Calculated properties

| compound | space group | method | mean atomic volume [Å3/atom] | experimental value |
|---|---|---|---|---|
| AgPb3 | No. 123 | r2SCAN+rVV10 | 27 | - |
| BaLaScZrO6 | Pmc21 | r²SCAN | 14 | - |
| CuGaGe2P4 | I-42m | HSE | 19 | - |
| Ba3Ir2O9 | No. 187 | HSE | 15 | - |
| NaTaW2Si6N12 | No. 193 | r²SCAN | 11 | - |
| Pa2Ni2In | No. 127 | r²SCAN | 19 | - |
| In7Si2O8 | No. 225 | GGA-PBEsol | 16 | - |
| Zr2BeBN | No. 187 | r²SCAN | 12 | - |
| RbRu2O6 | No. 227 | r²SCAN | 14 | - |
| CaTiWFeCoAs3 | No. 156 | r²SCAN | 17 | - |
| TiV2B6 | Cmmm | GGA-PBEsol | 8 | - |
| marcasite-type RuP2 | Pnnm | r²SCAN | 15 | volume = 14.42 Å³/atom (diffraction) |